First-principles data

| crystal | symmetry | case | theory | remark | result | expt. |
|---|---|---|---|---|---|---|
| rhombohedral CaPtAl2 | R3m | - | PBEsol | - | bulk resistivity × MFP, directional mean 13.37 10⁻¹⁶ Ω m²; basal-plane ρλ 12.67 10⁻¹⁶ Ω m²; ρ0λ along c 15.04 10⁻¹⁶ Ω m²; Voigt-Reuss-Hill Poisson ratio ν_VRH 0.245; longitudinal sound speed in the polycrystalline material 4.718 km s⁻¹; polycrystalline shear wave velocity 2.741 km s⁻¹ | - |
| tetragonal LaPtGe2Sn | I4mm | - | rev-vdW-DF2 | - | K0 83 GPa | - |
| rhombohedral SrPbSe2 | R-3m | lattice fixed to that of BaPbSe2 | r²SCAN | - | calculated lowest direct band-gap energy E_dir 1.869 eV | - |
| trigonal NbRuMo4 | P3m1 | - | r²SCAN | - | density 10.21 g/cm^3; mean distance to the closest neighbouring atom 2.696 Å; lattice constant a 4.432 Å; lattice parameter c 5.523 Å; average distance from the Ru site to its 8 nearest neighbors 2.739 Å | - |
| rhombohedral Cs3SbS3 | R3m | - | TASK | doubtful | directionally averaged hole effective mass (harmonic mean) 3.378 m₀ | - |
| monoclinic N2S3O2 | C2/c | - | rVV10 | - | lowest zone-center optical phonon frequency (negative if imaginary) 37.84 cm⁻¹ | - |
| scheelite ZrGeO4 | - | (001) plane strained biaxially by +0.75% | rigid-ion Morse (force field) | without LO-TO splitting | highest optical phonon frequency at Γ 886 cm⁻¹ | unstrained ZrGeO4 (I41/a): highest zone-centre phonon = 802 cm⁻¹ (powder, Raman spectroscopy) |
| monoclinic Ba2SnPbO6 | C2/m | -1% [100] uniaxial strain | HSE06 | without LO-TO splitting | highest optical phonon frequency at Γ 722 cm⁻¹ | - |
| Ca2ZnIn3 | Cm | - | PBEsol | - | formation energy -0.43 eV/atom | - |
| monoclinic AuTe2S | Cm | - | HSE06 | - | formation energy 0.07 eV/atom | - |
| Ir2PtNiAl2 | P4mm | - | HSEsol | - | calculated band gap 0.00 eV | - |
| Li2YBiTe4 | P2/m | - | PBEsol | doubtful | electron band mass 0.26 m₀ | - |